Task: estimate the DFT (PBEsol) result for Ca3Sr3As4P2 in P-62m.
Answer: bulk modulus 48 GPa

Q: What does PET-OMAD-S+D3(BJ) (machine-learned potential) give for AlInSbBi in Pmm2?
A: The bulk modulus is 47 GPa.

Q: What does MACE-MPA-0 (machine-learned potential) give for TaRhAuMn in I-4m2?
A: The bulk modulus is 179 GPa.

Q: What does PET-OMat-S (machine-learned potential) give for In2Al2As3Bi in Pmm2?
A: The bulk modulus is 50 GPa.

Task: estimate the MACE-MPA-0 (machine-learned potential) result for NbTa2C2 in R-3m.
Answer: bulk modulus 307 GPa

Q: What does DFT (PBEsol) give for Ca2AgCd in Fm-3m?
A: The bulk modulus is 39 GPa.

Task: estimate the DFT (PBEsol) result for HfZrMoN3 in P63mc.
Answer: bulk modulus 293 GPa

Task: estimate the PET-OMAD-S (machine-learned potential) result for CdAgRhH6 in F-43m.
Answer: bulk modulus 79 GPa

Q: What does DFT (PBEsol) give for TaTiN in P31m?
A: The bulk modulus is 260 GPa.

Q: What does DFT (PBEsol) give for Ca3Cd2P4 in C2/m?
A: The bulk modulus is 58 GPa.

Task: estimate the DFT (r2SCAN) result for CdGdPtGe2 in I-4m2.
Answer: bulk modulus 107 GPa

Task: estimate the PET-OMat-S (machine-learned potential) result for L12 TiNi3.
Answer: bulk modulus 194 GPa

Q: What does PET-OMat-S (machine-learned potential) give for HfTiN2 in Pmmn?
A: The bulk modulus is 251 GPa.

Task: estimate the SevenNet-0 (machine-learned potential) result for PtGeSi in P4/nmm.
Answer: bulk modulus 119 GPa

Task: estimate the MACE-MPA-0 (machine-learned potential) result for YZrIr2Al in I-4m2.
Answer: bulk modulus 131 GPa

Task: estimate the PET-OMat-S (machine-learned potential) result for ZrNbAs in I4/mmm.
Answer: bulk modulus 150 GPa

Q: What does DFT (PBEsol) give for Co4As2P2SeS3 in P1?
A: The bulk modulus is 164 GPa.

Q: What does PET-OMat-S (machine-learned potential) give for CoRhF6 in R-3?
A: The bulk modulus is 31 GPa.

Q: What does PET-OMAD-S (machine-learned potential) give for KBaYWO6 in F-43m?
A: The bulk modulus is 141 GPa.

Q: What does DFT (PBEsol) give for Mo4ZnGeC2 in P-6m2?
A: The bulk modulus is 213 GPa.

Task: estimate the PET-OMat-S (machine-learned potential) result for NiCuZnAl in F-43m.
Answer: bulk modulus 135 GPa

Q: What does PET-OMAD-S (machine-learned potential) give for xenotime-type lutetium phosphate?
A: The bulk modulus is 116 GPa.
Experiment gives it a bulk modulus of 184 GPa (powder, high-pressure X-ray diffraction).

Q: What does rVV10 give for In2SnGeTe6 in P31m?
A: The bulk modulus is 26 GPa.

Task: estimate the PET-OMat-S (machine-learned potential) result for Zr2Mo2C3 in R-3m.
Answer: bulk modulus 226 GPa